Calculated properties

compound	symmetry	case	functional	remark	result	measured
rutile hafnia	-	external pressure of 2.5 GPa	MS-PBEl	-	calculated smallest direct gap 4.279 eV	HfO2 (monoclinic, P21/c) at ambient pressure: smallest direct gap 5.61 eV (powder, 300 K, diffuse reflectance)
WC-type zirconium monotelluride	-	+0.75% [11-20] uniaxial strain	DFT-HSE06	without LO-TO splitting	ω_max(Γ) 212 1/cm	-
strontium thioaluminate	Cccm, no. 66	-	DFT-r2SCAN	-	calculated band gap 4.36 eV	-
Rb2ThAu2Se4	C2/m	-	mTASK	-	CBM effective mass 0.61 m₀	-
In₂Al₂PAs₃	P-4m2, no. 115	-	DFT-r2SCAN	-	frequency of the lowest Γ-point optical mode (negative values denote imaginary frequencies) 59.40 1/cm	-
In₃GaTe₂Se₂	Cm, no. 8	-	rVV10	-	formation enthalpy -0.37 eV/atom	-
B33 NiTi	Cmcm	-1.5% biaxial strain in the (001) plane, other dimensions held	DFT-PBEsol	without LO-TO splitting	ω_max(Γ) 271 1/cm	-
Mg2HgS3	Cc	-	PET-OMAD-S (machine-learned potential)	-	Debye characteristic temperature from elastic data 237.0 K	-
lithium metaborate	I-42d, no. 122	-	SOGGA	-	static dielectric constant ε0 7.7	-
Cu₂CdSnS₂Se₂	C2, no. 5	biaxially strained by -0.75% in the (001) plane	DFT-HSE06	-	calculated band gap 0.95 eV	-
Cd₄MgSe₄Te	Imm2, no. 44	-	DFT-r2SCAN	-	formation enthalpy -0.83 eV/atom	-
RbVBr₆	C2/m, no. 12	-	DFT-HSE06	-	calculated band gap 1.38 eV	-
SrAg₂S₂	I4/mmm, no. 139	-	DFT-r2SCAN	-	mean atomic volume 21.5 A^3/atom	-
Al₂In₂PAsSb₂	Cm, no. 8	-	r2SCAN+SOC	-	mean atomic volume 28.0 A^3/atom	-
Al₂B₃N₅	I-4m2, no. 119	biaxially strained by -2% in the (100) plane	DFT (LDA)	-	calculated band gap 2.29 eV	-
cubic perovskite BaNbO3	Pm-3m	at 5 GPa	PET-OMAD-S (machine-learned potential)	without LO-TO splitting	ω_max(Γ) 563 1/cm	-